Ti2TaNbN4 (space group Pmm2), on the lattice of Zr2TaNbN4 by DFT-PBEsol => computed VBM–CBM gap 0.00 eV
Cd<sub>2</sub>HfSnO<sub>6</sub> (space group P4/mmm) by DFT-PBE => computed VBM–CBM gap 0.00 eV
Fe<sub>2</sub>PI (space group P-6m2) by HSEsol => largest local magnetic moment (spin contribution) 3.350 Bohr magnetons
epsilon-dititanium nitride, [100] axis strained uniaxially by -3% by DFT-PBE => cell length c 3.039 Å, density 4.950 g cm⁻³, mean nearest-neighbour distance 2.074 Å, min. Ti–1NN distance 2.074 Å, d<sub>max</sub> from Ti to its first coordination shell 2.075 Å, ⟨ε<sub>⊥</sub>⟩ 1.000 %; vs experiment: unstrained Ti2N (P42/mnm): a = 4.945, c = 3.034 Å (diffraction), density 4.91 g/cm³ (X-ray density)
WSSe (space group P-3m1), biaxial ε<sub>∥</sub> = -2.4%, (0001) plane by PET-OMat-S+D3(BJ) (machine-learned potential) => strain energy 17.57 meV atom⁻¹, average in-plane stress (tensile positive) -6.466 GPa
PbGe<sub>3</sub>Se<sub>4</sub> (space group Pm) by HSE06@PBE => computed smallest direct gap 1.396 eV
AgSe (space group C2/c) by PBE+D3(BJ) => DOS within ~0.4 eV of E<sub>F</sub> 0.374 states/eV per atom
Nb<sub>2</sub>AlC MAX phase (space group P6<sub>3</sub>/mmc) by DFT (LDA) => softest optical mode frequency at q = 0 (negative if unstable) 85.73 cm⁻¹
Ca4P2O (space group I4/mmm), +2.25% shear strain between [001] and [110] by DFT-PBEsol => strain energy 1.371 meV atom⁻¹, shearing stress 0.920 GPa
AuNaTe<sub>4</sub> (space group P2/c) by mBJ (remark: doubtful) => m<sub>e</sub>* 0.42 m0
bismuth antimonide (space group Fm-3m) by DFT-PBEsol => bulk elastic modulus 58 GPa
lead silicofluoride (space group R-3), biaxial ε<sub>∥</sub> = +1%, (10-10) plane by DFT (LDA) => strain energy 0.274 meV atom⁻¹, average in-plane stress (tensile positive) 0.455 GPa
ScB<sub>2</sub>N<sub>3</sub> (space group Fmm2) by GLLB-SC => m<sub>e</sub>* 0.58 m0
Ag<sub>2</sub>HgO<sub>2</sub> (space group I4/mmm) by DFT-PBEsol => softest optical mode frequency at q = 0 (negative if unstable) -35.68 cm⁻¹
Cu<sub>2</sub>Al<sub>2</sub>Se<sub>3</sub>Te (space group C2), [100] axis strained uniaxially by -0.8% by DFT-PBEsol => hole effective mass (harmonic mean over directions) 0.306 m0
HgZn<sub>2</sub>SeTe<sub>2</sub> (space group P3m1) by Stillinger-Weber (force field) => modulus of rigidity (Hill average) 20.42 GPa, VRH-averaged elastic modulus E 54.25 GPa, C11 79.54 GPa, C12 38.53 GPa, C13 37.47 GPa, C33 87.81 GPa
YAl<sub>3</sub>O<sub>6</sub> (space group Pm) by DFT-PBE => average volume per atom 11.2 Å³ per atom
CdZnCl4, sheet, +2.4% biaxial strain in its plane by DFT-PBE => mean nearest-neighbour distance 2.547 Å, geometric thickness (center to center of the outermost atoms) 2.756 Å, min. Cl–1NN distance 2.499 Å, d<sub>max</sub> from Cl to its first coordination shell 2.689 Å
SnCSi<sub>6</sub> (space group R3m) by PET-OMAD-S (machine-learned potential) => bulk elastic modulus 95 GPa
PdRuCo<sub>8</sub> (space group P2/m), biaxial ε<sub>∥</sub> = -2%, (010) plane by MACE-MPA-0 (machine-learned potential) => average volume per atom 11.5 Å³ per atom
cadmium metasilicate (space group R-3), pressure: 2 GPa by r²SCAN+rVV10 => average volume per atom 10.2 Å³ per atom; vs experiment: CdSiO3 (P21/c) at ambient pressure: volume 12.62 Å³/atom (293 K, diffraction)
Ba<sub>2</sub>MgCl<sub>4</sub>I<sub>2</sub> (space group I4/mmm) by DFT-PBE => computed smallest direct gap 3.521 eV
InGa<sub>2</sub>N<sub>2</sub>As (space group P3m1), biaxial ε<sub>∥</sub> = -3%, (11-20) plane by DFT-PBEsol => lattice strain Δd/d<sub>0</sub> of the (11-20) planes 2.576 %
lithium tetrathiophosphate (space group I-42m), biaxial ε<sub>∥</sub> = +1.5%, (110) plane by PBE+D3(BJ) (remark: doubtful) => hole effective mass (harmonic mean over directions) 1.623 m0
Zn<sub>5</sub>Sn (space group R32) by DFT-PBE => a-axis lattice constant 4.623 Å, cell length c 18.14 Å, density 6.613 g cm⁻³, mean nearest-neighbour distance 2.681 Å
TaNb (space group R-3m) by DFT-PBE => formation enthalpy 0.28 eV per atom
TaNbC<sub>2</sub> (space group P4/mmm) by DFT-r2SCAN => formation enthalpy -0.72 eV per atom
Ga<sub>3</sub>Te<sub>2</sub>S (space group I4/mmm), pressure: 3 GPa by SevenNet-l3i5 (machine-learned potential) => average volume per atom 22.6 Å³ per atom
FeNi (space group Pm-3m) by MACE-MPA-0 (machine-learned potential) => energy relative to the CuPt-type phase 45.76 meV atom⁻¹
Pb<sub>2</sub>HfTiO<sub>6</sub> (space group Pmm2) by DFT-PBE => average volume per atom 13.9 Å³ per atom
perovskite-type LaRh<sub>3</sub>B, pressure: 4 GPa by DFT-PBE => DOS within ~0.2 eV of E<sub>F</sub> 0.727 states/eV per atom, modulus of rigidity (Hill average) 67.93 GPa, VRH-averaged elastic modulus E 181.3 GPa, C11 312.1 GPa, C12 117.3 GPa, C44 53.18 GPa
β-MnNi, same cell size and shape as MnZn by PET-OMat-S (machine-learned potential) => speed of sound (longitudinal, polycrystalline) 4.966 km s⁻¹, transverse elastic wave velocity in the polycrystal 2.555 km s⁻¹, Debye temperature from elastic wave velocities 356.8 K; vs experiment: unstrained MnNi (L1_0, P4/mmm): Debye temperature 422 K (calorimetric, low-temperature specific heat)